We ran revPBE+SOC on the (100) surface plane of tetragonal Al3Sn (I4/mmm, no. 139) (6.4 Å film) and found that its calculated E_g is 0.0 eV.
We ran GGA-PBE on the (100) surface of Ir4Pd (C2/m) (7.9 Å film) and found that its calculated E_g is 0.0 eV.
When the (11-20) surface plane of rhombohedral TaCu (R-3m, no. 166) (6.9 Å film) is calculated with WC, the calculated E_g is 0.0 eV.
When the (11-20) surface plane of rhombohedral Li4CdP2 (R-3m, no. 166) (10.9 Å film) is calculated with GGA-PBE, the calculated E_g is 0.9 eV.
We ran GGA-PBE on the (11-20) surface plane of rhombohedral B2NP (R3m, no. 160) (5.8 Å film) and found that its calculated E_g is 1.2 eV.
We ran GGA-PBEsol on the (100) surface plane of orthorhombic TaNb3O8 (Cmmm, no. 65) (6.9 Å film) and found that its calculated E_g is 0.0 eV.
When the (100) surface plane of tetragonal CaFeCoP2 (I-4m2, no. 119) (7.6 Å film) is calculated with r²SCAN (remark: doubtful), the calculated E_g is 0.0 eV.
We ran PBE+D3(BJ) on a sheet of Bi4S3Te3 (C2/m) (1 layer) and found that its calculated E_g is 1.0 eV. In experiments on bulk Bi2Te1.5S1.5 (alloy, R-3m), the band gap is 0.2 eV (ARPES at 10-80 K).